Calculations on Cr3Nb in Immm (using the VCr3 cell parameters) with TM yield an average DOS within approximately ±0.2 eV of the Fermi level of 0.571 states/eV per atom and an average band velocity magnitude at EF of 5.595 10⁵ m/s.

With r²SCAN, we obtain for N2TaV in Pmm2 an average volume per atom of 9.7 Å³/atom.

Calculations on C7Sn in P-43m with AM05+SOC yield a ΔHf of 1.33 eV atom⁻¹.

Calculations on SbBr3 in P-1 (at 3 GPa) with HSE06+D3(BJ) yield a computed bandgap energy of 2.61 eV.

With WC, we obtain for AlO2STi4 in P-6m2 a ΔHf of -1.80 eV atom⁻¹.

With HSEsol, we obtain for NiSn in P6_3/mmc (uniaxially strained by -1.5% along [0001]) an average volume per atom of 16.3 Å³/atom. As measured, unstrained NiSn (P63/mmc) has a volume of 18.18 Å³/atom (diffraction).

Calculations on MnZn5 in Cmmm with GGA-PBEsol yield a net magnetic moment μ of 0.42 Bohr magnetons per atom.

With GGA-PBEsol, we obtain for Ba2F2MgTe2 in P-4m2 an average volume per atom of 27.4 Å³/atom.

Calculations on Al2AsP in R-3m (under biaxial strain of +2.4% in the (0001) plane, other dimensions fixed) with r2SCAN-L yield an average DOS within approximately ±0.2 eV of the Fermi level of 0.351 states/eV per atom, a strain-induced change in total energy of 12.69 meV per atom and a mean in-plane normal stress in the tension-positive convention of 4.883 GPa.

Calculations on Ba2In3Mg in Cm with r²SCAN yield an average volume per atom of 33.1 Å³/atom.

Calculations on CuIn2Pt3 in P-3m1 (using the Pt3Ag2Cu cell parameters) with LDA yield an average DOS within approximately ±0.2 eV of the Fermi level of 0.543 states/eV per atom.

With GGA-PBEsol, we obtain for AlAsGa3Sb3 in Cm an average volume per atom of 27.1 Å³/atom.

With PET-OMAD-S (machine-learned potential), we obtain for Al5P4Sb in Imm2 a Debye characteristic temperature from elastic data of 421.8 K.

Calculations on CuInBi in P63mc with GGA-PBEsol (remark: without LO-TO splitting) yield a maximum zone-center phonon frequency (no LO-TO splitting) of 155 1/cm.

Calculations on cubic CaSiO3 perovskite in Pm-3m (+3% biaxial strain in the (110) plane) with LDA yield a lowest optical phonon frequency at Γ (imaginary shown as negative) of 163.8 1/cm, an average high-frequency dielectric constant of 3.846 and a direction-averaged n(0) of 1.961. As measured, unstrained CaSiO3 (wollastonite, triclinic, P-1) has a refractive index of 1.63 (at 589 nm, mean index).

Calculations on Al5PSb4 in R3m (at a pressure of 3 GPa) with GGA-PBEsol (remark: without LO-TO splitting) yield a maximum zone-center phonon frequency (no LO-TO splitting) of 434 1/cm.

With HSE06, we obtain for Cl4Cs2F2Se in I4/mmm (uniaxially strained by +0.75% along [110]) a lowest optical phonon frequency at Γ (imaginary shown as negative) of -28.92 1/cm.

Calculations on CdZnTe2 in Pmm2 (+2% biaxial strain in the (001) plane, other dimensions held) with HSE06 yield a lowest optical phonon frequency at Γ (imaginary shown as negative) of 30.56 1/cm.

Calculations on Ba6SnS8 in Fm-3m with r²SCAN yield a calculated density of 3.950 g/cm3, a mean nearest-neighbour (NN) spacing of 2.921 Å, a unit-cell edge length a of 12.63 Å and a mean distance between the barium site and the 6 closest atoms of 3.186 Å.

With HSE06, we obtain for F6NiSn in R-3 (at a pressure of 10 GPa) a net magnetic moment μ of 0.25 Bohr magnetons per atom.

Calculations on InSSb3Se3Te2 in Cm with optB88-vdW (remark: doubtful: it includes the strain energy of another functional's geometry) yield a formation energy referenced to the Cm phases of InSb3STe5 and InSb3SSe5 of -3.749 meV per atom.

With HSE06, we obtain for MoSiTa in P-62m a computed bandgap energy of 0.00 eV.

Calculations on Cs2KMoI6 in Fm-3m with DD-r2SCANH yield a computed bandgap energy of 4.13 eV.

Calculations on Mn3S2Te2Zn in Pm with r²SCAN yield an orientationally averaged effective hole mass (harmonic average) of 0.909 m_0 and a max. atomic spin moment ms of 4.387 μB.